DFT results

At the revTPSS level, a neutral W vacancy in a sheet of tungsten disulfide (36-atom cell, S-rich) (remark: doubtful: it includes the strain energy of another functional's geometry) shows a formation energy of 4.35 eV.
According to PBEsol, Bi incorporated on the Sn sublattice in Ti-Hg-Sn compound Ti2HgSn [Pmmm] (12.5% Bi) has a density of states within about 0.4 eV of the Fermi level of 0.831 states/eV per atom.
At the r2SCAN level, the (11-20) facet of hR3-calcium disilicide (3.8 Å film) shows a work function of 3.02 eV.
At the PBEsol level, the (10-10) surface of wurtzite GaP [P63mc] (13.2 Å film) shows an electron affinity of 4.07 eV. Experimentally, GaP (F-43m) has an electron affinity of 3.8 eV.
According to PBE, the (111) surface of NiSi2 [Fm-3m] (15.5 Å film) has a work function of 4.63 eV. As measured, NiSi2 (Fm-3m) has a work function of 5.03 eV.
At the PW91 level, MgHg3S2O2 [P3m1] (remark: doubtful: it includes the strain energy of another functional's geometry) shows an energy of mixing from MgHg3O4 and MgHg3S4 in the P3m1 structure of 74.95 meV/atom.
At the r2SCAN level, thorium monoantimonide [Fm-3m] shows a volume of 32.4 Å³ per atom. Experiment gives ThSb (Fm-3m) a volume of 31.52 Å³/atom (diffraction).
At the rev-vdW-DF2 level, a neutral Se vacancy (site 4 of 4) in tungsten molybdenum selenide W3MoSe8 [Pmm2] (24-atom cell, from the pure elements) shows a formation energy of 3.06 eV.
According to PET-OMat-S+D3(BJ) (machine-learned potential), the scandium indium nitride ScInN2 [C2] has a bulk modulus of 184 GPa.
According to PBE+D3(BJ), a 2D sheet of HfSSe [P3m1] (4 layers) has a cleavage energy of 0.44 J/m².
At the PBE+D3(BJ) level, In3Sb3SeTe2S6 [Cm] shows a volume of 25.2 Å³ per atom.
According to PET-OMat-S (machine-learned potential), a neutral S vacancy (next to 3 Ta) in molybdenum tantalum sulfide MoTaS4 [P-6m2] (24-atom cell, from the pure elements) (remark: doubtful: it includes the strain energy of another functional's geometry) has a formation energy of 2.63 eV.